Simulation summary

Q: What does Stillinger-Weber (force field) give for HgZnSeTe (P3m1) (+1.5% biaxial strain in the (11-20) plane)?
A: The strain energy Es is 3.297 meV/atom and the average in-plane stress (tensile positive) is 1.242 GPa.

Task: estimate the DFT-r2SCAN result for GaSb (F-43m) (on the lattice of InSb).
Answer: longitudinal wave speed cL in a polycrystal 3.288 km s⁻¹, vt (polycrystal) 2.307 km s⁻¹ and Debye temperature from elastic constants 227.4 K
Measurements on unstrained GaSb (zincblende, F-43m) find a Debye temperature of 266 K (300 K).

Q: What does DFT-PBEsol give for GeC7 (P-43m) (+1% biaxial strain in the (001) plane)?
A: The calculated smallest valence-to-conduction band gap at the same k-point is 2.111 eV.

Task: estimate the DFT-PBE result for KSbSe2 (P2/c).
Answer: frequency of the lowest Γ-point optical mode (negative values denote imaginary frequencies) 25.71 1/cm

Task: estimate the PET-OMat-S (machine-learned potential) result for NiCoV6 (Pm-3) (+2% uniaxial strain along [001]).
Answer: cell volume per atom 13 Å3/atom

Q: What does DFT-r2SCAN give for NiAs-type NiTe (-1% uniaxial strain along [0001])?
A: The density of states within about 0.2 eV of the Fermi energy is 0.583 states/eV per atom.

Q: What does PBE0@PBE give for Al5GaP6 (Cm) (+3% biaxial strain in the (100) plane, other dimensions held)?
A: The calculated smallest valence-to-conduction band gap at the same k-point is 3.156 eV.

Q: What does DFT-r2SCAN give for SnSiGe2O8 (C2/c)?
A: The mh* (harmonic average over directions) is 1.351 m_0 and the energy relative to the P-1 ordering is 0.071 meV/atom.

Task: estimate the B3LYP result for MoWSSe3 (P3m1) (-3% uniaxial strain along [0001]).
Answer: calculated smallest valence-to-conduction band gap at the same k-point 1.804 eV

Q: What does DFT (LDA) give for a sheet of Ta3S5Te (+1% biaxial strain in its plane) (remark: doubtful)?
A: The density of states within about 0.2 eV of the Fermi energy is 0.339 states/eV per atom.

Q: What does DFT-PBE give for Ge3Si3N8 (P-6) (+3.6% biaxial strain in the (0001) plane)?
A: The average in-plane stress (tensile positive) is 14.91 GPa.

Task: estimate the r2SCAN+D3(BJ)-ATM result for ordered Ga0.25Al0.75As (Amm2) (+1.5% uniaxial strain along [100]).
Answer: calculated smallest valence-to-conduction band gap at the same k-point 1.492 eV
Measurements on unstrained Ga0.25Al0.75As (alloy, F-43m) find a smallest direct gap of 2.42 eV (300 K, Schottky barrier photoresponse).

Task: estimate the DFT-PBEsol result for NiCoRu2 (Pmm2).
Answer: heat of formation 0.1 eV per atom

Task: estimate the DFT-PBEsol result for fcc Co (remark: doubtful).
Answer: bulk modulus B0 253 GPa
When it is measured, the bulk modulus is 182 GPa (300 K).

Task: estimate the DFT-r2SCAN result for Ta2LaLuO8 (P2).
Answer: heat of formation -3.6 eV per atom

Q: What does SevenNet-l3i5+D3(BJ) (machine-learned potential) give for BiLi2Cl5 (I4/m)?
A: The frequency of the lowest Γ-point optical mode (negative values denote imaginary frequencies) is -95.27 1/cm.